Calculated properties

Task: estimate the DFT (PBE) result for hcp elemental silver (+1.5% equibiaxial strain in (0001), other strain components zero) (remark: without LO-TO splitting).
Answer: top zone-centre optical mode 148 1/cm

Task: estimate the PET-MAD-S 1.6 (machine-learned potential) result for ordered Sc0.5Al0.5N [#123] (remark: without LO-TO splitting).
Answer: top zone-centre optical mode 651 1/cm

Task: estimate the DFT (PBE) result for Mo3Pt [Pm-3m] (remark: without LO-TO splitting).
Answer: top zone-centre optical mode 221 1/cm

Task: estimate the MACE-MPA-0 (machine-learned potential) result for ordered AlSb0.25As0.75 [#215] (remark: without LO-TO splitting).
Answer: top zone-centre optical mode 328 1/cm

Q: What does MACE-MPA-0 (machine-learned potential) give for ordered Al0.75In0.25 [#221] (+1.5% equibiaxial strain in (111)) (remark: without LO-TO splitting)?
A: The top zone-centre optical mode is 219 1/cm.

Q: What does PET-OMat-S (machine-learned potential) give for Hg2STe [P3m1] (+0.5% biaxial strain in the (0001) plane) (remark: without LO-TO splitting)?
A: The top zone-centre optical mode is 218 1/cm.

Task: estimate the DFT (PBEsol) result for CsAlS2 [#227] (remark: without LO-TO splitting).
Answer: top zone-centre optical mode 509 1/cm

Task: estimate the DFT (PBE) result for ZrO2 [P42/nmc] (+2% biaxial strain in the (001) plane, other dimensions held) (remark: without LO-TO splitting).
Answer: top zone-centre optical mode 594 1/cm
In the lab, unstrained ZrO2 (tetragonal, P42/nmc) shows a highest zone-centre phonon of 648 cm⁻¹ (powder, Raman spectroscopy).